Computed values

A two-dimensional structure of AlBN2 was studied in DFT-PBEsol, where its mean 2D Young's modulus equals 147.1 N/m.
Within r²SCAN+rVV10, a two-dimensional structure of BiSbSeTe2 (space group C2/m) (number of layers: 1) is found to have a valence band maximum below the vacuum level of 5.29 eV.
Within DFT-PBE, Al3InGa4As8 (space group P3m1) is found to have an E_form of -0.37 eV/atom.
Fe3Sn (space group Fm-3m) was studied in DFT-PBEsol, where its total magnetic moment per atom equals 1.53 μ_B/atom. Experimentally, Fe3Sn (P63/mmc) has a net moment of 1.7 μB/atom (at 2 K, by SQUID magnetometry, on a single crystal).
A neutral Ga monovacancy (site 2 of 2) in Ag3Li3Ga2 (space group P-6m2) (24-atom simulation cell) was studied in PBE+D3(BJ), where its electronic density of states near the Fermi level (within about 0.4 eV) equals 0.331 states/eV per atom.
Within PW91, the (0001) surface plane of hexagonal CrSi2 (d_slab = 12.7 Å) (remark: doubtful) is found to have a calculated electronic band gap of 0.00 eV. Experimentally, bulk CrSi2 (C40, P6222) has a band gap of 0.35 eV (single crystal).
Within DFT-PBEsol, Zn2SiO4 (space group I-42d) is found to have an E_form of -2.10 eV/atom. When Zn2SiO4 (R-3) is measured, the formation enthalpy is -1636.7 kJ/mol (298 K).
The (100) surface plane of MgZn4O5 (space group I-4) (d_slab = 3.6 Å) was studied in DFT-PBEsol, where its surface energy per unit area equals 1.79 J/m^2.
A neutral Be-on-Cr antisite defect in MgZn2-type Be2Cr (36-atom simulation cell) was studied in vdW-DF-cx (remark: doubtful), where its electronic density of states near the Fermi level (within about 0.4 eV) equals 0.400 states/eV per atom.
Within DFT-r2SCAN, Zr4Sc2GaTe2 (space group Amm2) is found to have an E_form of -0.76 eV/atom.
Within DFT-PBEsol, the (10-10) surface plane of hcp Ti (d_slab = 7.6 Å) (remark: doubtful: it includes the strain energy of another functional's geometry) is found to have a surface energy per unit area of 2.18 J/m^2. Experimentally, Ti (P63/mmc) has a mean surface energy of 1.7 J/m².
Within HSE06+D3(BJ), the (10-10) surface plane of wurtzite InAs (space group P63mc) (d_slab = 14.9 Å) is found to have a valence band maximum below the vacuum level of 5.20 eV. In experiments on InAs (F-43m), the ionisation energy is 5.42 eV.
Mo4Se5Te3 (space group P3m1) was studied in PBE+D3(BJ), where its lattice parameter a equals 3.358 Å and its lattice parameter c equals 26.14 Å.
Within DFT-PBEsol, Si incorporated on the Al sublattice in GaAl3N4 (space group P-43m) (site fraction 1/12) (remark: doubtful: the moment doesn't fit the electron count, so bands are partly filled on this k-mesh) is found to have a cell spin magnetic moment of 0.703 μ_B and a largest on-site spin moment of 0.018 μ_B.
Within r²SCAN+rVV10, a neutral interstitial H atom in BN (space group P-6m2) (B-rich limit, 36-atom supercell) (remark: doubtful: it includes the strain energy of another functional's geometry) is found to have a defect formation enthalpy ΔH_f of 3.60 eV.
Within DFT-PBEsol, a (100) surface slab of Ga2Al3As5 (thickness ≈ 8 Å, indexed as {110} in the underlying cubic cell, Sb substituted for the outermost As) is found to have an electron affinity of 4.09 eV.
Within r²SCAN+rVV10, a neutral Se-on-Te antisite defect (3-fold site) in ZrMoSe2Te2 (space group Pm) (24-atom simulation cell) is found to have an electronic density of states near the Fermi level (within about 0.4 eV) of 0.462 states/eV per atom.
Within DFT (LDA), LaYCo2O6 (space group R32) is found to have an E_form of -2.67 eV/atom.
Within HSEsol, a two-dimensional structure of Ga2SeS (remark: doubtful) is found to have a valence band maximum below the vacuum level of 6.56 eV.
Within DFT-PBEsol, CdInGaSe4 (space group P222) (remark: doubtful) is found to have an average high-frequency dielectric constant of 8.033 and a direction-averaged n(0) of 2.834.
The (001) surface plane of rocksalt ScS (space group Fm-3m) (d_slab = 10.3 Å) was studied in DFT-PBE (remark: doubtful: it includes the strain energy of another functional's geometry), where its surface energy per unit area equals 0.45 J/m^2.
Within DFT-PBE, BaSb2 (space group C2/m) is found to have an E_form of -0.66 eV/atom.
YCo2B2 (space group Fmmm) was studied in DFT-PBEsol, where its average volume per atom equals 11.4 Å³ per atom. Experimentally, YCo2B2 (I4/mmm) has a volume of 11.84 Å³/atom (diffraction).
Within DFT-PBE, Ge incorporated on the Si sublattice (next to 2 Co and 2 Ni) in CoNi2Si6 (space group Immm) (Ge doping level: 8.33%) is found to have a lattice parameter a of 3.837 Å, a unit-cell edge length b of 5.419 Å, a lattice parameter c of 11.52 Å, an average bond length at the dopant site (4 nearest neighbors) of 2.388 Å and a volume change per atom of 1.709 %.
Within DFT-PBE, Br incorporated on the Se sublattice in KNbSe2 (space group P63/mmc) (1-in-16 doping, with -2% equibiaxial strain parallel to (0001)) is found to have a substitutional energy of 1.45 eV.
Within vdW-DF2, HfTiGe2 (space group Amm2) is found to have an electronic density of states near the Fermi level (within about 0.2 eV) of 0.404 states/eV per atom and an average v_F of 3.805 10⁵ m/s.
Within DFT-PBEsol, the (010) surface of Bi2Sb2STe5 (space group Cm) (4.3 Å film) is found to have a calculated smallest direct gap of 1.258 eV.
Within PBE+D3(BJ), Ga3Al2P5 (space group Cm) is found to have a calculated electronic band gap of 1.47 eV.
Hg incorporated on the Ga sublattice in InGaZnO4 (space group R3m) (site fraction 1/4) was studied in DFT-PBEsol (remark: doubtful), where its cell spin magnetic moment equals 0.904 μ_B.
As incorporated on the Se sublattice (site 4 of 7) in Al8Se7S (space group P3m1) (site fraction 1/28) was studied in PBE+D3(BJ), where its lattice parameter a equals 3.724 Å, its lattice parameter c equals 32.02 Å, its average bond length at the dopant site (3 nearest neighbors) equals 2.396 Å and its volume change per atom equals -0.287 %.
Within DFT-PBE, ZrSiO4 (space group P2) is found to have an average volume per atom of 18.7 Å³ per atom. In experiments on ZrSiO4 (I41/amd), the volume is 10.93 Å³/atom (diffraction).
Within DFT-PBE, the (100) surface plane of HfSi2 (space group Fddd) (d_slab = 3.8 Å) is found to have a surface energy per unit area of 1.80 J/m^2.